crystal	symmetry	lab value	method	mean atomic volume [Å³/atom]
BeBr2	Ibam	volume 26.77 Å³/atom (diffraction)	PET-OMAD-S+D3(BJ) (machine-learned potential)	24.4
Ta2NbN3	P-62m, hexagonal	-	PBE	10.9